Computed values

r²SCAN predicts that Mg6PdIn (P4/mmm) has a states at the Fermi level of 0.30 per eV per atom.
r²SCAN predicts that AlZnAsS (R3m, no. 160) has a bulk modulus of 74 GPa.
r²SCAN predicts that Be5Co6Ge (Cmmm, no. 65) has a volume of 9.0 Å³ per atom.
r2SCAN+rVV10 shifted to the HSE06 gap gives ZrSe2S (P21/m, no. 11) a refractive index at long wavelengths of 2.99, an electronic permittivity of 8.94, a refractive index at 589 nm of 3.36, a birefringence at long wavelengths of 0.387, a birefringence at 589 nm of 0.541 and an onset of direct absorption at 1 per μm of 1.78 eV.
r2SCAN+rVV10 predicts that C14H18N2S6 (P-1) has a volume of 10.5 Å³ per atom. Experiment gives it a volume of 10.94 Å³/atom (100 K, diffraction).
r2SCAN+rVV10 predicts that RuI2Cl (Amm2) has a states at the Fermi level per eV per atom of its element (Ru 4d) of 0.24, a states at the Fermi level per eV per atom of its element (I 5p) of 0.080 and a states at the Fermi level per eV per atom of its element (Cl 3p) of 0.046.
r²SCAN gives AgPd2Rh (R-3m, no. 166) a formation energy of 0.04 eV per atom.
r²SCAN gives Pd14MnCr (P4/mmm, no. 123) a formation energy of -0.14 eV per atom.
r²SCAN gives Cs4EuMg3F12 (R-3m) an electron density of states mass of 0.29 m_e, an effective density of conduction states at 300 K of 4e+18 per cm³, a distance to the next conduction band of its spin of 1.20 eV, a distance to the conduction bottom of the other spin of 0.11 eV, a hole density of states mass of 40 m_e and an effective density of valence states at 300 K of 6.4e+21 per cm³.
r²SCAN gives Rh2NiMn3As3 (Amm2, no. 38) an electrons per atom (filled shells, As 4s) of 1.6, a band centre from the Fermi level (filled shells, As 4s) of -12.63 eV, an electrons per atom (filled shells, As 4p) of 3.9 and a band centre from the Fermi level (filled shells, As 4p) of -4.95 eV.
r2SCAN+rVV10 gives C4H5IN4O2 (P-1, no. 2) an electron mass (at 16° from a) of 4.3 m_e, an electron mass (at 12° from b) of 6.9 m_e and an electron mass (at 13° from the normal to the ab plane) of 12 m_e.
r2SCAN+rVV10 predicts that AuAgBaSe2 (Cmme, no. 67) has a field gradient Vzz (Se) of 17.2 ×10²¹ V/m² and a field gradient's asymmetry (Se) of 0.58.